## lithium metathioborate (space group P3m1, trigonal), under uniaxial strain of +2% in the [0001] direction
DFT-r2SCAN results
average electron effective mass: 0.39 m_0

## ordered Zr0.5Ti0.5N (space group R-3m, rhombohedral), under biaxial strain of -1% in the (0001) plane
DFT-PBEsol results
D(E) averaged from about 0.2 eV below to about 0.2 eV above EF: 0.361 states/eV per atom

## silica (space group I-4, tetragonal), under biaxial strain of +1.5% in the (110) plane
Tersoff (force field) results
atomic volume: 17.0 Å^3/atom
experiment: unstrained SiO2 (P3221): volume = 13.03 Å³/atom (diffraction)

## ordered Ta0.375Nb0.625N (space group P3m1, trigonal)
PET-OMat-S (machine-learned potential) results
elastic modulus C44: 194.2 GPa
Poisson's ratio (Voigt–Reuss–Hill average): 0.230
longitudinal acoustic velocity (polycrystalline average): 7.643 km/s
shear sound speed (polycrystalline): 4.525 km/s
Debye temperature from elastic wave velocities: 670.0 K